Computed values

CoSbS3 [Pnma, no. 62], 600 K by DFT-r2SCAN => κph ∥ a 0.85 W m-1 K-1, b-direction phonon thermal conductivity kph 3.7 W m-1 K-1, phonon thermal conductivity parallel to c 0.62 W m-1 K-1
melilite-type Dy2Be2GeO7, 300 K by DFT-r2SCAN => κph ∥ a 4.9 W m-1 K-1, b-direction phonon thermal conductivity kph 4.9 W m-1 K-1, phonon thermal conductivity parallel to c 6.2 W m-1 K-1
inverse spinel NiGa2O4 [P4122, no. 91], 300 K by r2SCAN+U => lattice thermal conductivity κL 37 W m-1 K-1, monoisotopic lattice thermal conductivity 37 W m-1 K-1, lattice thermal conductivity of a polycrystal with 100 nm grains 12 W m-1 K-1, lattice thermal diffusivity αL 12 mm²/s, volumetric heat capacity at constant volume 3.07 MJ/(m³ K), heat-capacity-weighted mean anharmonic linewidth relative to frequency (%) 1.0 [experiment: NiGa2O4 (alloy, Fd-3m): thermal conductivity 4 W/(m K) (film, 40 nm, 295 K, time-domain thermoreflectance)]
barium gallium arsenide (BaGa2As2) [P21/c, no. 14], 300 K by r2SCAN+rVV10 => κph ∥ a 2.1 W m-1 K-1, b-direction phonon thermal conductivity kph 2.3 W m-1 K-1, phonon thermal conductivity parallel to c 2.9 W m-1 K-1
magnesium scandium molybdenum oxide (MgScMoO4) [Imma, no. 74], 300 K by r2SCAN+U => κph ∥ a 31 W m-1 K-1, b-direction phonon thermal conductivity kph 30 W m-1 K-1, phonon thermal conductivity parallel to c 32 W m-1 K-1
LuWO4Cl [P-1, no. 2], 300 K by DFT-r2SCAN => lattice thermal conductivity κL 2.7 W m-1 K-1, monoisotopic lattice thermal conductivity 2.7 W m-1 K-1, lattice thermal conductivity of a polycrystal with 100 nm grains 2.0 W m-1 K-1, lattice thermal diffusivity αL 1.4 mm²/s, volumetric heat capacity at constant volume 1.94 MJ/(m³ K), heat-capacity-weighted mean anharmonic linewidth relative to frequency (%) 2.6
gadolinium zirconium oxide (Gd4Zr3O12) [P-1, no. 2], 300 K by DFT-r2SCAN => lattice thermal conductivity κL 6.0 W m-1 K-1, monoisotopic lattice thermal conductivity 6.0 W m-1 K-1, lattice thermal conductivity of a polycrystal with 100 nm grains 3.7 W m-1 K-1, lattice thermal diffusivity αL 2.5 mm²/s, volumetric heat capacity at constant volume 2.42 MJ/(m³ K), heat-capacity-weighted mean anharmonic linewidth relative to frequency (%) 2.1
SrCuInSe3 [P21/m], at 300 K by r2SCAN+rVV10 => κph ∥ a 1.1 W m-1 K-1, b-direction phonon thermal conductivity kph 1.9 W m-1 K-1, phonon thermal conductivity parallel to c 1.3 W m-1 K-1
potassium hafnium oxide (K4Hf5O12) [P-3m1, no. 164], 600 K by DFT-r2SCAN => lattice thermal conductivity κL 2.2 W m-1 K-1, monoisotopic lattice thermal conductivity 2.2 W m-1 K-1, lattice thermal conductivity of a polycrystal with 100 nm grains 2.0 W m-1 K-1, lattice thermal diffusivity αL 0.82 mm²/s, volumetric heat capacity at constant volume 2.72 MJ/(m³ K), heat-capacity-weighted mean anharmonic linewidth relative to frequency (%) 6.4
indium tin oxide (In2SnO5) [Cmcm, no. 63], 300 K by DFT-r2SCAN => κph ∥ a 8.1 W m-1 K-1, b-direction phonon thermal conductivity kph 6.5 W m-1 K-1, phonon thermal conductivity parallel to c 11 W m-1 K-1
SrTiGe2O7 [C2, no. 5], 300 K by DFT-r2SCAN => κph ∥ a 3.5 W m-1 K-1, b-direction phonon thermal conductivity kph 2.7 W m-1 K-1, phonon thermal conductivity parallel to c 3.9 W m-1 K-1
Cu2ZnSiSe2S2 [C2, no. 5], 600 K by DFT-r2SCAN => κph ∥ a 2.6 W m-1 K-1, b-direction phonon thermal conductivity kph 2.6 W m-1 K-1, phonon thermal conductivity parallel to c 2.6 W m-1 K-1
ZnInGaO4 [Cmcm], at 300 K by DFT-r2SCAN => lattice thermal conductivity κL 19 W m-1 K-1, monoisotopic lattice thermal conductivity 19 W m-1 K-1, lattice thermal conductivity of a polycrystal with 100 nm grains 10 W m-1 K-1, lattice thermal diffusivity αL 6.9 mm²/s, volumetric heat capacity at constant volume 2.70 MJ/(m³ K), heat-capacity-weighted mean anharmonic linewidth relative to frequency (%) 1.6
Al2GeO4 [Ama2, no. 40], 600 K by DFT-r2SCAN => lattice thermal conductivity κL 5.3 W m-1 K-1, monoisotopic lattice thermal conductivity 5.3 W m-1 K-1, lattice thermal conductivity of a polycrystal with 100 nm grains 3.9 W m-1 K-1, lattice thermal diffusivity αL 2.0 mm²/s, volumetric heat capacity at constant volume 2.69 MJ/(m³ K), heat-capacity-weighted mean anharmonic linewidth relative to frequency (%) 2.8
strontium chromium oxide (SrCr2O4) [Pmmn, no. 59], 600 K by r2SCAN+U => lattice thermal conductivity κL 7.3 W m-1 K-1, monoisotopic lattice thermal conductivity 7.4 W m-1 K-1, lattice thermal conductivity of a polycrystal with 100 nm grains 5.9 W m-1 K-1, lattice thermal diffusivity αL 2.4 mm²/s, volumetric heat capacity at constant volume 3.05 MJ/(m³ K), heat-capacity-weighted mean anharmonic linewidth relative to frequency (%) 1.6
TlNbOBr4 [C2, no. 5], 300 K by r2SCAN+rVV10 => lattice thermal conductivity κL 0.97 W m-1 K-1, monoisotopic lattice thermal conductivity 0.98 W m-1 K-1, lattice thermal conductivity of a polycrystal with 100 nm grains 0.88 W m-1 K-1, lattice thermal diffusivity αL 0.68 mm²/s, volumetric heat capacity at constant volume 1.42 MJ/(m³ K), heat-capacity-weighted mean anharmonic linewidth relative to frequency (%) 5.9